Compound  Symmetry  System  experimental value  Functional  Volume [Å³/atom]
orthorhombic Dy3Tl5  Cmcm  -  -  GGA-PBE  27
hexagonal Li5FeN2  P6/mmm  -  -  r2SCAN meta-GGA  11
orthorhombic antimony nitride  Pnma  -  -  r²SCAN+rVV10  19
tetragonal Mg2O(SO4)  I41/amd  no spin  -  r2SCAN meta-GGA  11
tetragonal EuMo2Si2C  P4/mmm  -  -  r2SCAN meta-GGA  16
cubic Fe7Co5Ga4  P-43m  -  -  GGA-PBE  12
tetragonal magnesium metaborate  I-4  -  -  GGA-PBE  8
tetragonal Li2CeSi2  I4/mmm  -  -  GGA-PBE  19
LaLuO3  Pnma  -  -  HSE06 hybrid DFT  15
tetragonal CsLiTeO4  I-4  -  -  HSE06 hybrid DFT  21
orthorhombic Gd2MoO6  Ccce  -  -  r²SCAN+rVV10  13
tetragonal lithium aluminum hydride  I-4  -  LiAlH4 (P21/c): volume = 11.47 Å³/atom (diffraction)  r2SCAN meta-GGA  15